r²SCAN predicts that Ga2HfTaN5 [Pmc21] has a calculated Eg^dir of 2.00 eV. r²SCAN+DMFT at 600 K, paramagnetic predicts that rhombohedral NiLaO3 (double counting: following, bands: r2scan, kelvin: 600) has a DMFT-calculated electronic gap of the paramagnet of 0.0 eV, a largest long-lived local moment along one axis in paramagnetic DMFT of 0.53 μ_B and a maximum DMFT instantaneous local moment √⟨m_z²⟩ of 1.33 μ_B. In experiments on NiLaO3 (R-3c), the band gap is 0 eV (a metal, no gap). r²SCAN gives trigonal ordered Sc0.2Ga0.8N [P3m1] (non-spin-polarized) a calculated energy gap of 0.00 eV. r²SCAN gives a (10-11)-oriented hexagonal CaCO3 surface [P63/mmc] an ionization potential (IP) of 5.98 eV. r²SCAN gives Be2B2O5 [Cmc21] a density ρ of 3.08 g/cm3, an E_hull (compound itself excluded from the hull) of 68 meV/atom and a cohesive energy of 6.46 eV per atom. r²SCAN+rVV10 predicts that tetragonal Y-Sc-Ni-Bi compound Y2ScNi2Bi5 [P-4m2] has a formation energy from the elements of -0.65 eV per atom. r²SCAN predicts that hexagonal Fe2P has a r²SCAN-calculated μ_0M_s of 1.12 T and an upper bound on (BH)_max from self-consistent r2SCAN of 247 kJ/m³. r²SCAN+U gives 3R-CrCuO2 a mean atomic volume of 10.9 Å³/atom. When it is measured, the volume is 10.91 Å³/atom (diffraction).